* IrSb3 (space group Im-3), +0.8% uniaxial strain along [111]: PBE0@PBE (remark: doubtful: the smearing may have much effect on the result) computed bandgap 1.08 eV
* HfO6Zr2 (space group P-3m1): revPBE computed bandgap 3.41 eV
* antifluorite Li2Te (space group Fm-3m), +1.5% uniaxial strain along [001]: PBE0@PBE computed bandgap 3.79 eV
* MoNbSe8W2 (space group Pmm2), -2.4% uniaxial strain along [001]: GFN1-xTB (tight binding) computed bandgap 0.00 eV
* HfPb2SnTe6 (space group P-3m1), at 3 GPa: optB86b-vdW computed bandgap 0.00 eV
* MgO6Sn5 (space group P4mm), +2.4% biaxial strain in the (001) plane: HSE06@PBE computed bandgap 1.37 eV
* AlB2-type YB2 (space group P6/mmm), +2% biaxial strain in the (0001) plane: LDA computed bandgap 0.00 eV [measured: unstrained YB2 (P6/mmm): band gap 0 eV (metallic, no gap)]
* Ba2In2O5 (space group Ima2): r²SCAN computed bandgap 1.39 eV [measured: optical gap 2.94 eV (at an unstated temperature, by diffuse reflectance spectroscopy, on a polycrystal)]